Computed values

- magnesium mercury zinc sulfide MgHgZn<sub>2</sub>S<sub>4</sub> in P3m1, +1.2% (0001) biaxial strain: PBE+D3 computed minimum vertical band gap 0.919 eV
- high quartz (SiO<sub>2</sub>), applied [11-20]–[1-100] shear of +3%: DFT-PBEsol computed minimum vertical band gap 5.621 eV; vs measured: unstrained SiO2 (P42/mnm): optical gap 8.75 eV (single crystal, 290 K, optical absorption threshold)